Calculated properties

r²SCAN gives TaNb2C2 (space group R-3m, rhombohedral) (NM calculation) a volume of 12.9 Å³ per atom.

r²SCAN predicts that Lu2Fe4GeSiC2 (space group Pmma, orthorhombic) has a volume of 13.3 Å³ per atom.

r2SCAN+rVV10 gives Ca5P3 (space group Pnma, orthorhombic) a volume of 24.6 Å³ per atom.

r²SCAN gives YFe (space group I41/amd) a volume of 22.1 Å³ per atom.

r²SCAN predicts that HfTcO4 (space group P2/c, monoclinic) has a volume of 11.7 Å³ per atom.

r²SCAN predicts that ZrPdB (space group C2, monoclinic) has a volume of 13.6 Å³ per atom.

r2SCAN+U predicts that Al2RuVO6 (space group C2, monoclinic) has a volume of 9.3 Å³ per atom.

r²SCAN gives Hf2Te5 (space group P2_1/m, monoclinic) a volume of 32.0 Å³ per atom.

r2SCAN+rVV10 predicts that Bi2Ge2S5 (space group P2_1/m, monoclinic) has a volume of 23.6 Å³ per atom.

r2SCAN+rVV10 gives VOBr (space group Pmmn, orthorhombic) a volume of 17.9 Å³ per atom. Experiment gives it a volume of 17.92 Å³/atom (diffraction).

r2SCAN+rVV10 gives IrP2O5 (space group P1, triclinic) a volume of 12.7 Å³ per atom.

r2SCAN+rVV10 gives Y2ZnAs2Se (space group I4/mmm) a volume of 23.1 Å³ per atom.

r²SCAN predicts that Rb3Au4In (space group R3m, rhombohedral) has a volume of 33.4 Å³ per atom.

r²SCAN predicts that BaGeO2(SO4) (space group P-1, triclinic) has a volume of 14.6 Å³ per atom.

r²SCAN predicts that ZnAl3O5 (space group P-1, triclinic) has a volume of 9.4 Å³ per atom.

r2SCAN+U predicts that Zn2Ni2O5 (space group Cmm2, orthorhombic) has a volume of 9.9 Å³ per atom.